DFT results

We ran DFT (r2SCAN) on SiTi (Cmmm, #65) and found that its DOS near EF (about ±0.2 eV) is 0.512 states/eV per atom and its average Fermi velocity is 4.608 10⁵ m/s.
When B19 PtTi ((100) plane strained biaxially by -2%) is calculated with PET-MAD-S 1.6 (machine-learned potential), the volume is 15.0 Å3/atom. In experiments on unstrained PtTi (Pm-3m), the volume is 16.26 Å³/atom (diffraction).
We ran hybrid DFT (HSE06) on Al7P4Sb3 (R3, #146) ((11-20) plane strained biaxially by -2%) and found that its calculated energy band gap is 1.62 eV.
We ran DFT (r2SCAN) on AgCdPS4 (I-4) and found that its elastic constant C13 is 34.09 GPa, its elastic constant C33 is 49.98 GPa, its elastic constant C44 is 13.41 GPa, its Poisson's ratio (Voigt–Reuss–Hill average) is 0.365, its longitudinal wave velocity of the polycrystalline aggregate is 3.650 km s⁻¹ and its transverse acoustic velocity vT in polycrystalline form is 1.683 km s⁻¹.